First-principles data

compound	space group	system	theory	remark	highest spin magnetic moment among all atomic sites [μB]	lab value
Ag$_{2}$Cr$_{2}$SiS$_{6}$	C2/m	(010) surface, 15.4 Å thick layer	r²SCAN	not the ground state	2.866	-
PdRuF6	R-3	Os substituting for Ru, 1 in 4	r2SCAN-L	-	1.458	-
MgCeNi$_{4}$	F-43m	Li$_\text{Mg}$, substituted fraction x = 1/8	optPBE-vdW	-	0.052	-
rock-salt CrN	-	(001) surface, 6.1 Å thick layer	HSE12	not the ground state	2.863	-
CoSb$_{2}$O$_{6}$	P-31m	-	WC	not the ground state	2.595	CoSb2O6 (P42/mnm): ordered moment 3.3 μB (powder, for Co, neutron diffraction)
CoRh$_{2}$Te$_{4}$	-	(001)-oriented film, ~12 Å thick, indexed on the ordered crystal's axes	HISS	-	1.855	-
PuI3	Cmcm	sheet, 1 layer	LDA+U	-	4.896	-
Cs4RhO4	I4/m	(100) surface, 8.6 Å film	r²SCAN	not the ground state	1.444	-